DFT results

Within DFT-HSE06, pyrochlore-type indium disilicate (biaxially strained by +1% in the (001) plane) is found to have a cell volume per atom of 9.6 Å³/atom. Measurements on unstrained In2Si2O7 (C2/m) find a volume of 11.89 Å³/atom (300 K, diffraction). Cu2TiCo2 (R-3m, #166) was studied in EAM (force field), where its elastic stiffness c44 equals 38.34 GPa, its Poisson's ratio from the Hill-averaged bulk and shear moduli equals 0.365, its vL (polycrystal) equals 4.882 km s⁻¹, its transverse elastic wave velocity in the polycrystal equals 2.251 km s⁻¹ and its Debye temperature ΘD from the average sound velocity equals 322.0 K. Within DFT-PBEsol, LaYAsSb (R3m) is found to have a cell volume per atom of 28.4 Å³/atom. Hf3Ga5 (Pmmm) was studied in DFT-HSE06, where its N(E) within ~0.2 eV of EF equals 0.337 states/eV per atom. HgCuF5 (C2/m, #12) was studied in SevenNet-0 (machine-learned potential), where its ΔHf equals -1.33 eV/atom. Ni2Se (Cmcm) (-1% uniaxial strain along [001]) was studied in r2SCAN+rVV10, where its N(E) within ~0.2 eV of EF equals 1.036 states/eV per atom, its strain energy per atom equals 0.467 meV per atom and its applied uniaxial stress (σ > 0 for tension) equals -0.981 GPa. Within DFT-PBEsol, LiYBaSSe2 (Cmcm, #63) is found to have a ΔHf of -1.92 eV/atom. ScNbO4 (I41/a) was studied in BLYP (remark: doubtful: it includes the strain energy of another functional's geometry), where its E − E(P-4m2) equals -114.1 meV per atom. Within HSE06+D3, TiSn2S4Se2 (P3m1, #156) is found to have a computed VBM–CBM gap of 1.01 eV. Pd2Rh2SbAs (P4mm, #99) (+2% uniaxial deformation along [110]) was studied in DFT-r2SCAN, where its average lateral strain equals -0.552 %. Within DFT-r2SCAN, V2NbGe6 (C222, #21) (biaxially strained by -1.5% in the (010) plane) is found to have a distance from vanadium to the furthest atom in its first coordination sphere of 2.841 Å and an εzz (z normal to the (010) plane) of 0.763 %. Within r2SCAN+D3(BJ), AlInZn3Se6 (R3, #146) is found to have an effective mass of electrons of 0.17 m₀. Within DFT-r2SCAN, Cu2ThSb2 (P-3m1, #164) (biaxially strained by +1.5% in the (0001) plane) is found to have an εzz (z normal to the (0001) plane) of -1.011 %. Within r2SCAN0, silver indium selenide (AgInSe2) (P42/m, #84) is found to have a computed Eg^dir of 4.436 eV. In the lab, AgInSe2 (I-42d) shows a band gap of 1.19 eV (optical transmission edge). Sn2ZrS4Te2 (P-3m1) (-2.25% uniaxial strain along [11-20]) was studied in DFT-r2SCAN, where its N(E) within ~0.2 eV of EF equals 0.267 states/eV per atom. InLu2Si2 (Immm, #71) was studied in DFT-PBEsol, where its cell volume per atom equals 19.9 Å³/atom. GaB2N2P (P3m1, #156) was studied in DFT-HSE06, where its computed VBM–CBM gap equals 1.32 eV. Sr2SH2 (I4/mmm, #139) was studied in PET-MAD-S 1.6 (machine-learned potential), where its bulk modulus B equals 49 GPa. WCo7 (Fm-3m) was studied in DFT-PBEsol, where its min. optical phonon freq. at Γ (imag. as negative) equals 93.36 cm-1. Within MACE-MPA-0 (machine-learned potential), Ta2Cr2C3 (C2/m, #12) is found to have a G_VRH of 129.1 GPa, a modulus of elasticity (Hill average) of 331.7 GPa, a Poisson's ratio from the Hill-averaged bulk and shear moduli of 0.284, a vL (polycrystal) of 6.166 km s⁻¹, a transverse elastic wave velocity in the polycrystal of 3.386 km s⁻¹ and a Debye temperature ΘD from the average sound velocity of 512.1 K. Ag3Pt (Pm-3m, #221) ([001]–[110] shear strain: +3.6%) was studied in optB86b-vdW, where its N(E) within ~0.2 eV of EF equals 0.269 states/eV per atom, its average band velocity magnitude at EF equals 8.911 10⁵ m/s, its strain energy per atom equals 3.701 meV per atom and its shear stress component equals 2.148 GPa. Within rVV10, C8H4N2Se2 (P21/c) is found to have a min. optical phonon freq. at Γ (imag. as negative) of 33.78 cm-1. Within DFT-HSE06, Ni5Ti (Cmmm, #65) is found to have a min. optical phonon freq. at Γ (imag. as negative) of 173.9 cm-1. Within DFT-HSE06, InCuPb2O3S (P4/nmm, #129) is found to have a strong-absorption onset (α = 10 μm⁻¹) of 2.805 eV, a reflectance at 589 nm of 23.24 %, a refractive index n (λ = 589 nm) of 2.857, a 589 nm extinction coefficient of 0.103, a refractive index n (λ = 193 nm) of 2.067 and a 193 nm extinction coefficient of 1.873. Co2RhMgC (P4/mmm, #123) (biaxially strained by +2.25% in the (001) plane) was studied in DFT-PBEsol, where its εzz (z normal to the (001) plane) equals -1.024 %. ZrLuSi2 (Amm2, #38) was studied in DFT-PBEsol (remark: without LO-TO splitting), where its highest phonon wavenumber at q = 0 (without LO–TO splitting) equals 374 cm-1. Within rVV10, ReWNb2Te8 (Pmm2, #25) is found to have a ΔHf of -0.12 eV/atom. Au12Mn3Sc (P4/mmm, #123) (lattice fixed to that of ScMn3Pd12) was studied in DFT-PBEsol, where its N(E) within ~0.4 eV of EF equals 0.739 states/eV per atom, its spin polarization ratio near the Fermi energy equals -51.18 % and its highest spin moment of any atom equals 3.844 μB. In3AlSb4 (P-1) (C2/m order with 42% unlike pairs) was studied in DFT-PBEsol, where its cell volume per atom equals 26.4 Å³/atom. Ti2Rh (I4/mmm) (-3% uniaxial strain along [001]) was studied in MS-PBEl, where its cell volume per atom equals 15.1 Å³/atom. Within PBEsol+SOC, D03 triiron aluminide is found to have a N(E) within ~0.2 eV of EF of 0.889 states/eV per atom, a highest spin moment of any atom of 2.306 μB and a largest absolute orbital contribution to an atom's magnetic moment of 0.060 μB. Measurements on Fe3Al (Fm-3m) find an ordered moment of 1.46 μB (D03, for Fe, 298 K, A site, neutron diffraction). Within DFT-PBEsol, MoCs2I3Br3 (P-3m1, #164) (biaxially strained by +1% in the (0001) plane) is found to have a N(E) within ~0.4 eV of EF of 0.424 states/eV per atom, a spin polarization ratio near the Fermi energy of 91.03 %, a highest spin moment of any atom of 1.651 μB, a strain energy per atom of 0.708 meV per atom and an average in-plane stress (tensile positive) of 0.315 GPa.